Simulation summary

crystal & symmetry & case & functional & remark & net magnetic moment [μB/atom] & lab value \\
\hline
hexagonal MoPI & P$\bar{6}$m2, no. 187 & - & rev-vdW-DF2 & - & 0.34 & - \\
tetragonal ferrous chloride (FeCl$_2$) & P4$_2$/mnm, no. 136 & -2.4% biaxial strain in the (001) plane, other dimensions held & PBE & not the ground state & 1.33 & unstrained FeCl2 (R-3m): saturation moment per atom 1.467 μB (single crystal, in a saturating field, 4.2 K, saturation magnetisation above the metamagnetic transition) \\
CoNi2Fe & P4/mmm & - & PBEsol & - & 1.41 & - \\
cubic manganese palladium boride Mn$_8$Pd$_4$B & Fd$\bar{3}$m, no. 227 & - & PBE & - & 2.43 & - \\
monoclinic ordered K$_{0.5}$Na$_{0.5}$CrSe$_2$ & C2/m, no. 12 & spins alternating (001) planes & optB86b-vdW+U & - & 0.00 & - \\
FePd3Co3Al & P-4m2 & - & PBE & - & 1.03 & - \\
Cr3Fe3Sn2 & P-6m2 & +2% uniaxial strain along [0001], other dimensions held & vdW-DF-cx & - & 0.89 & - \\
C14 Mn$_2$Zr & P6$_3$/mmc, no. 194 & spins ferromagnetic & PBEsol & - & 0.33 & - \\